DFT results

Compound; Space group; System; Theory; Remark; net magnetization [μ_B/atom]; experiment
Sr2RuSnO6; I4/m; -1.6% uniaxial strain along [001]; GGA-PBEsol; -; 0.20; -
Ni3Co3Fe2; P-4m2; [110], [001] shear strain component = +4.5%; GGA-PBEsol; -; 1.47; -
beta-MnO2; P4_2/mnm; uniaxial [110] strain of +1.5%; GGA-PBEsol; -; 0.00; -
ReTi3S8; P-6m2; using the Mo3ReS8 cell parameters; optB86b-vdW; -; 0.00; -
FeSrO2; P4/mmm; ferromagnetic configuration; HSE06 hybrid DFT; -; 0.96; -
MnKH3; Pm-3m; using the RbMnH3 cell parameters; PW91; -; 0.00; -
VSnGe2; P-4m2; -; DFT-LDA; -; 0.20; -
Cu2MnNaF7; C2/c; -; PBE+U; -; 0.00; -
AlMn6BSb; P-6; -; GGA-PBEsol; -; 1.03; -
In6Pd3Cu2Co; P2/m; using the CoCu2Au3In6 cell parameters; GGA-PBE; -; 0.05; -
MnRb2Te2; Ibam; (001)-plane biaxial strain: -1.5%; PBEsol+U; -; 1.00; -
SnPbAl2Mn2; P4mm; -; DFT-LDA; -; 0.51; -
NiPtFeMn; Pmmm; -; DFT-LDA; -; 1.69; -
VCo3N; Pm-3m; +1% biaxial strain in the (001) plane; GGA-PBE; -; 0.97; -
NbMnSe4; P-6m2; -; rev-vdW-DF2; -; 0.38; -
VZnO3; Cmcm; -; vdW-DF; -; 0.20; -
L12 FeNi3; -; -; r2SCAN meta-GGA; -; 1.31; saturation moment per atom = 1.183 μB (magnetic induction)
NiFeB; Ima2; uniaxial [010] strain of +2.4%; DFT-LDA; -; 0.78; -
VPtSi; P-62m; -; r2SCAN+rVV10; not the ground state; 0.51; -
InSbNi2O6; R3; (0001)-plane biaxial strain: +2%; r2SCAN meta-GGA; -; 0.00; -
bcc Co; -; -; GGA-PBE; -; 1.73; saturation moment per atom = 1.41 μB (bcc)
NiAs-type CrSb; P63/mmc; spins ferromagnetic; DFT-LDA; -; 1.22; -
Mn4Ni3CdO12; Im-3; -; r2SCAN meta-GGA; -; 0.30; -
NiPtFe2; Cmmm; uniaxial [001] strain of -2%; DFT-LDA; -; 1.56; -
V2Te3; R-3; -; optB86b-vdW; -; 0.81; -
Heusler AlPt2Mn; Fm-3m; using the MnAu2Al cell parameters; r2SCAN meta-GGA; -; 1.13; -
B2 MnNi; -; under 10 GPa; MS2; -; 2.30; -
FeMgO2; R-3m; uniaxial [1-100] strain of +2%; GGA-PBE; -; 1.00; -
Sn2Mn5Ti; Amm2; (100)-plane biaxial strain: +1.5%; GGA-PBE; doubtful; 1.18; -
L10 CoPt; P4/mmm; spins ferromagnetic; AM05; -; 1.14; CoPt (P4/mmm): net moment = 1.2 μB/atom
Pd3Co2Fe2; I4mm; -; GGA-PBE; -; 1.46; -
PdCuNa4F8; P-1; -; r2SCAN+rVV10; -; 0.07; -